With PBEsol, we obtain for the (010) surface plane of CaYO₂Cl [C2/m, No. 12] (d_slab = 5.9 Å) an E_vac − E_CBM of 1.61 eV. Calculations on FePd₄CoPt₃ intermetallic [Cm, No. 8] with PBEsol yield a theoretical density of 14.76 g/cm3, an average nearest-neighbor distance ⟨dNN⟩ of 2.632 angstrom, a lattice parameter a of 8.564 angstrom, a b lattice parameter of 3.835 angstrom, a c lattice constant of 8.113 angstrom and a cell angle beta (conventional cell) of 108.0 °. Calculations on a Va_Ba⁰ center (site 1 of 2) in Ba₆RhPd intermetallic [C2/m, No. 12] (32-atom supercell, elemental reference states) with TM (remark: doubtful: it includes the strain energy of another functional's geometry) yield a ΔEf of 2.10 eV. Calculations on a Ga_Nb center in fergusonite lanthanum niobate (1 out of 4) with HSE06 (remark: doubtful: the cell isn't fully relaxed) yield a calculated width of the largest electronic gap close to EF of 3.292 eV, a calculated energy separation between the highest filled and lowest empty states of 2.006 eV, a net spin magnetization integrated over the cell of 2 μ_B and a largest local magnetic moment (spin contribution) of 0.795 μ_B. As measured, undoped LaNbO4 (monoclinic fergusonite, C2/c) has a band gap of 4.35 eV (powder, UV-vis diffuse reflectance).